TiNbWN3 (Pm) by r²SCAN → electronic density of states near the Fermi level (within about 0.4 eV) 0.208 states/eV per atom
AsGa3NP (P3m1), cell parameters taken from Al3NPAs by HSEsol → calculated band-gap energy 0.0 eV
CsI2Li (P-3m1) by MACE-MPA-0 (machine-learned potential) → cell volume per atom 41 Å3/atom
rutile MnF2 (P42/mnm) by PBEsol → arithmetic mean of the Voigt and Reuss shear moduli 27.40 GPa, Hill Young's modulus EH 74.93 GPa, maximum local spin moment 4.101 Bohr magnetons, Poisson's ratio (Voigt–Reuss–Hill average) 0.367, polycrystalline longitudinal sound velocity 5.716 km s⁻¹; vs expt.: shear modulus = 31.65 GPa (rutile, 300 K, Hill average of single-crystal constants, pulse ultrasonic), ordered moment = 5 μB (rutile, for Mn), Poisson's ratio = 0.346 (rutile, 298 K, Hill average from single-crystal elastic constants, ultrasonic pulse), longitudinal speed of sound = 5.777 km/s (rutile, 298 K, isotropic Hill average from single-crystal elastic constants, ultrasonic pulse)
As4DyEuRh2 (Immm) by PBE+U → cell volume per atom 20 Å3/atom
HfMoSe5 (I4mm), under an applied pressure of 3 GPa by PET-OMat-S (machine-learned potential) → cell volume per atom 37 Å3/atom
BaLa2TiO6 (R32) by PW91 → cell volume per atom 18 Å3/atom
stishovite (SiO2) (P42/mnm) by PBE0 → calculated band-gap energy 8.3 eV; vs expt.: optical gap = 8.75 eV (single crystal, 290 K, optical absorption threshold)
WSeTe (P3m1) by PBE+D3(BJ) → cell volume per atom 22 Å3/atom
C2SiTi (R3m) by LDA → direction-averaged hole mass mh (harmonic mean) 1.378 m₀
AlGa2N3 (Cmc21), +2.4% [010] uniaxial strain by PBEsol → energy difference ΔE with respect to the unstrained lattice 5.736 meV per atom, tension-positive uniaxial stress 7.100 GPa
wurtzite AlAs (P63mc) by GW (G0W0@LDA) → calculated band-gap energy 2.2 eV; vs expt.: AlAs (zincblende, F-43m): band gap = 2.15 eV (300 K, indirect, excitonic gap, photoluminescence)
Bi2S3 (R-3m) by r2SCAN+D4 → calculated band-gap energy 1.0 eV; vs expt.: Bi2S3 (phase not stated): band gap = 1.3 eV (direct, approximate)
LaScO3 (lanthanum scandate) (P3m1) by PBEsol → lowest optical-branch frequency at the BZ center (negative for an imaginary mode) 133.7 cm⁻¹, average ε∞ 5.078, directionally averaged long-wavelength refractive index 2.253, signed birefringence (nε − nω) -0.053; vs expt.: LaScO3 (Pnma): refractive index = 2.15 (film, ellipsometry at 400 nm)
TiS2 (P-3m1), +2.25% uniaxial strain along [11-20], other dimensions held by PBE+D3(BJ) → average vF 3.094 10⁵ m/s, energy difference ΔE with respect to the unstrained lattice 3.575 meV per atom, tension-positive uniaxial stress 3.119 GPa
CHf4N3 (C2/m), +3% biaxial strain in (001), no Poisson relaxation by PBE → electronic density of states near the Fermi level (within about 0.2 eV) 0.286 states/eV per atom, direction-averaged in-plane stress σip (positive for tension) 16.32 GPa
ZnGeN2 (zinc germanium nitride) (P3m1) by PBEsol → arithmetic mean of the Voigt and Reuss shear moduli 80.13 GPa, Hill Young's modulus EH 206.2 GPa, elastic tensor component C11 273.0 GPa, elastic tensor component C12 118.3 GPa, elastic tensor component C13 82.06 GPa, elastic tensor component C33 339.7 GPa
Cs4Ge3S3 (Fmm2) by r²SCAN → cell volume per atom 37 Å3/atom
As5Ga5InP (Cm) by GFN1-xTB (tight binding) → arithmetic mean of the Voigt and Reuss shear moduli 29.72 GPa, Hill Young's modulus EH 76.72 GPa, Poisson's ratio (Voigt–Reuss–Hill average) 0.291, empirical-model Hv 4.487 GPa, polycrystalline longitudinal sound velocity 4.474 km s⁻¹, transverse wave speed cT in a polycrystalline solid 2.430 km s⁻¹
GeSi (P63/mmc) by PBEsol → incompressibility 83 GPa
Cd4S3Te (P-43m), +0.8% [111] uniaxial strain by PET-MAD-S 1.6+D3(BJ) (machine-learned potential) → energy difference ΔE with respect to the unstrained lattice 0.330 meV per atom, tension-positive uniaxial stress 0.471 GPa
Bi2O3 (bismuth oxide) (P-3m1) by revTPSS → direction-averaged hole mass mh (harmonic mean) 1.002 m₀
HfZr2N3 (C2/m), -1% uniaxial strain along [001] by PBEsol → electronic density of states near the Fermi level (within about 0.4 eV) 0.317 states/eV per atom, energy difference ΔE with respect to the unstrained lattice 1.283 meV per atom, tension-positive uniaxial stress -3.594 GPa
KRbY2Cd2As4 (Cm), +3% biaxial strain in the (001) plane, other dimensions held by PBEsol → direction-averaged hole mass mh (harmonic mean) 0.345 m₀, energy difference ΔE with respect to the unstrained lattice 13.69 meV per atom, direction-averaged in-plane stress σip (positive for tension) 2.687 GPa